{"formula": "Mg3HgS4", "sg": "P-43m", "case": "at 2 GPa", "xc": "DD-RSH-CAM", "computed minimum vertical band gap [eV]": 3.690}
{"formula": "Na2MgZrSe4", "sg": "P2/m", "case": "+1% isotropic strain within the (010) plane", "xc": "HSE06 hybrid DFT", "computed energy gap [eV]": 1.46}
{"formula": "Cs2MoCl4Br2", "sg": "I4/mmm", "xc": "r2SCAN+SOC", "max. atomic spin moment ms [μ_B]": 1.691, "maximum absolute local orbital moment [μ_B]": 0.017}
{"formula": "ZrTaAlC", "sg": "P63mc", "xc": "HISS+SOC", "computed energy gap [eV]": 0.00}
{"formula": "VCu", "sg": "Pm-3m", "case": "at the lattice parameters of VRu", "xc": "HSE06 hybrid DFT", "remark": "without LO-TO splitting", "ω_max(Γ) [cm^-1]": 202}
{"formula": "Cu2ZnSiS2Se2", "sg": "Fmm2", "case": "at 6 gigapascals", "xc": "GGA-PBEsol", "lowest zone-centre optic mode frequency (negative when imaginary) [cm^-1]": 58.44}
{"formula": "strontium orthoplumbate", "sg": "I4/mmm", "case": "at the lattice parameters of Sr2GeO4", "xc": "PBEsol+D3(BJ)", "computed minimum vertical band gap [eV]": 3.428, "experiment": "unstrained Sr2PbO4 (orthorhombic Pbam): band gap 1.75 eV (powder, 300 K, UV-Vis diffuse reflectance)"}
{"formula": "MnAu2Ga", "sg": "Fm-3m", "case": "at the lattice parameters of MnCu2Ga", "xc": "r2SCAN meta-GGA", "lowest zone-centre optic mode frequency (negative when imaginary) [cm^-1]": 146.0}